ilmenite-type MgSnO$_{3}$ [R-3]
functional: PBE
formation energy per atom: -2.1 eV per atom

trigonal LaLuY$_{2}$O$_{6}$ [P3m1]
functional: SevenNet-0 (machine-learned potential)
elastic constant C$_{44}$: 61.47 GPa
largest normal-mode wavenumber at the simulation cell's Brillouin-zone center: 532.2 cm-1
Poisson's ratio from the Hill-averaged bulk and shear moduli: 0.404
longitudinal acoustic velocity (polycrystalline average): 4.960 km/s
isotropic aggregate V$_{S}$: 1.995 km/s
Debye temperature Θ$_{D}$ from the average sound velocity: 277.5 K

rhombohedral InAlO$_{3}$ [R3c], (11-20) slab, 10.2 Å slab
functional: revPBE+D3(BJ)
E$_{vac}$ − E$_{CBM}$: 4.3 eV

monoclinic WMo$_{2}$S$_{6}$ [Cm], 2D slab, 2L
functional: HSE06@PBE
remark: doubtful
E$_{vac}$ − E$_{CBM}$: 3.8 eV

LaRu2Al2B [P4/mmm], Mn substituting for Ru, 1 in 8
functional: PBEsol
substitution energy E$_{sub}$: 1.0 eV

InGaZnO4 [R3m]
functional: r2SCAN
mean atomic volume: 12 Å^3/atom

wurtzite InSb, (11-20) slab, 4.7 Å slab
functional: PBE
ionisation energy: 5.0 eV
observed: InSb (F-43m): ionisation energy = 4.77 eV

tetragonal LiFeP [P4/nmm], (100) slab, 7.4 Å slab
functional: PBE
remark: doubtful
E$_{vac}$ − E$_{F}$: 4.3 eV

hexagonal HfC [P6$_{3}$/mmc]
functional: PBE
DOS near E$_{F}$ (about ±0.4 eV): 0.096 states/eV per atom

monoclinic NaLiCO$_{3}$ [C2/m]
functional: r2SCAN
mean atomic volume: 10 Å^3/atom
observed: NaLiCO3 (P1): volume = 10.78 Å³/atom (295 K, diffraction)

monoclinic MgGeO$_{3}$ [C2/m], (001) slab, 5.9 Å slab
functional: LDA
remark: doubtful: it includes the strain energy of another functional's geometry
surface energy: 1.1 J/m2

Hg2Sb2Se5S, sheet
functional: GLLB-SC
theoretical band-gap energy: 1.5 eV